DFT results

[SevenNet-0 (machine-learned potential)] VTaCoSi2 (I-4m2): mean atomic volume = 14.5 Å³/atom
[PBEsol] K3TeF (No. 221): mean atomic volume = 28.5 Å³/atom
[SevenNet-l3i5 (machine-learned potential)] Ti2Rh2Co2ZnAl (No. 115), P-4m2 ordering, 100% unlike pairs: mean atomic volume = 13.5 Å³/atom
[PBEsol] TaWMo2Si2Ge6 (No. 44): mean atomic volume = 14.7 Å³/atom
[PBEsol] Ca2MgSi2S7 (No. 113): mean atomic volume = 22.9 Å³/atom
[r2SCAN] CrNi5 (No. 123) (remark: doubtful): mean atomic volume = 10.6 Å³/atom
[MACE-MPA-0+D3(BJ) (machine-learned potential)] SrPbBi4O8 (Cm): mean atomic volume = 18.2 Å³/atom
[PBEsol] NbRuMo6 (No. 123): mean atomic volume = 15.4 Å³/atom
[PBEsol] CdGa3 (No. 65): mean atomic volume = 18.7 Å³/atom
[r2SCAN] InAl2As3 (No. 44), uniaxial strain ∥ [001]: +2%: mean atomic volume = 24.7 Å³/atom
[PBEsol] Pt5Ga3 (No. 55), uniaxial strain ∥ [001]: -3%: mean atomic volume = 14.6 Å³/atom [experiment: unstrained Pt5Ga3 (Cmmm): volume = 14.74 Å³/atom (diffraction)]
[r2SCAN] HfTaNb (No. 156): mean atomic volume = 19.4 Å³/atom
[r2SCAN+rVV10] CS2 (No. 136): mean atomic volume = 26.1 Å³/atom
[optB86b-vdW] PtPd3P (No. 12), +2% (001) biaxial strain: mean atomic volume = 15.5 Å³/atom
[WC] ordered Ta0.5Nb0.5W (No. 225): mean atomic volume = 16.6 Å³/atom
[PBEsol] PdAuIn (No. 107), uniaxial strain ∥ [001]: -2.25%: mean atomic volume = 17.2 Å³/atom
[PBEsol] TiMoSi2C4 (P3m1): mean atomic volume = 11.5 Å³/atom
[r2SCAN] ordered CoS0.5Se0.5 (No. 122): mean atomic volume = 16.2 Å³/atom
[PET-OMAD-S (machine-learned potential)] Sc3Pd2In4 (P-6): mean atomic volume = 19.9 Å³/atom
[LDA] Ta2ZrS2Se4 (No. 156): mean atomic volume = 21.3 Å³/atom
[PBEsol] AuCu4In (No. 65): mean atomic volume = 13.8 Å³/atom
[MACE-MPA-0 (machine-learned potential)] Mo4AlRuN2 (P-6m2), -1.5% uniaxial strain along [11-20]: mean atomic volume = 12.4 Å³/atom
[SevenNet-0 (machine-learned potential)] hcp Ni: mean atomic volume = 10.8 Å³/atom [experiment: Ni (Fm-3m): volume = 10.94 Å³/atom (293 K, diffraction)]
[PET-OMat-S (machine-learned potential)] Pd3Fe7 (No. 12): mean atomic volume = 13.1 Å³/atom
[SevenNet-l3i5 (machine-learned potential)] MgInCl5 (No. 71): mean atomic volume = 28.3 Å³/atom
[MACE-MPA-0+D3(BJ) (machine-learned potential)] C4O2Se4 (P21/c) (remark: doubtful: it relaxed to a cell whose proportions differ from the given one's by over 8%): mean atomic volume = 19.6 Å³/atom
[r2SCAN] Sn2Ge5Se7 (No. 166), +1.5% (0001) biaxial strain: mean atomic volume = 24.0 Å³/atom
[r2SCAN] Y3RuPb3Ge2 (No. 189): mean atomic volume = 23.8 Å³/atom
[WC] NiAs-type BeTe (No. 194), at a pressure of 20 GPa: mean atomic volume = 15.6 Å³/atom
[HSE06+D3(BJ)] HfTe (No. 129), +1.2% (001) biaxial strain (remark: doubtful: it relaxed to a cell whose proportions differ from the given one's by over 8%): mean atomic volume = 22.3 Å³/atom
[SevenNet-l3i5 (machine-learned potential)] ordered Mg0.25Cd0.75S (No. 166): mean atomic volume = 20.2 Å³/atom
[OFR2] CdSnSTe (No. 8), at a pressure of 4.5 GPa: mean atomic volume = 23.7 Å³/atom